Computed values

ScAuGe (P6₃mc), biaxially strained by -3% in the (0001) plane / PET-OMat-S (machine-learned potential) / volume 18.3 Å³ per atom [experiment: unstrained ScAuGe (P63mc): volume 18.34 Å³/atom (diffraction)]
TaNb (Pm-3m) / PBE / volume 18.2 Å³ per atom
GaB₂N₂P (I4̄m2), biaxially strained by +1.2% in the (001) plane / MACE-MPA-0 (machine-learned potential) / volume 9.7 Å³ per atom
CdI2 (R-3m) / PBE+D3 / volume 36.4 Å³ per atom [experiment: CdI2 (P3m1): volume 35.47 Å³/atom (diffraction)]
GaInN2 (P3m1) / revPBE / volume 14.3 Å³ per atom
AlB2-type YB2 (P6/mmm) / LDA / volume 11.5 Å³ per atom [experiment: volume 12.12 Å³/atom (diffraction)]
wurtzite gallium(III) nitride (P6₃mc), -1% [0001] uniaxial strain / AM05 / volume 11.4 Å³ per atom [experiment: unstrained GaN (P63mc): volume 11.52 Å³/atom (diffraction)]
GaAl₃As₄ (P4̄3m) / PET-OMAD-S (machine-learned potential) / volume 22.9 Å³ per atom
alpha-GeTe (R3m), at 1 GPa / PBEsol / volume 25.6 Å³ per atom [experiment: GeTe (Fm-3m) at ambient pressure: volume 27.16 Å³/atom (diffraction)]
Zn₄S₃Se (P4̄3m) / r²SCAN / volume 20.2 Å³ per atom
Hf₂N₂S (P3̄m1), pressurized to 12 GPa / PBEsol / volume 13.1 Å³ per atom
Li4ClF3 (Pm-3m) / PET-OMAD-S (machine-learned potential) / volume 10.6 Å³ per atom
B3 aluminium arsenide, -1% [111] uniaxial strain / PBE / volume 23.4 Å³ per atom [experiment: unstrained AlAs (F-43m): volume 22.67 Å³/atom (diffraction)]
antifluorite disodium telluride / r2SCAN+D3(BJ) / volume 31.2 Å³ per atom [experiment: volume 32.42 Å³/atom (diffraction)]
LaYRu₄Si₄ (Cmmm) / PET-OMAD-S (machine-learned potential) / volume 16.8 Å³ per atom
body-centered cubic elemental rubidium, pressurized to 4.5 GPa / r²SCAN / volume 52.6 Å³ per atom [experiment: Rb (Im-3m) at ambient pressure: volume 88.23 Å³/atom (77 K, diffraction)]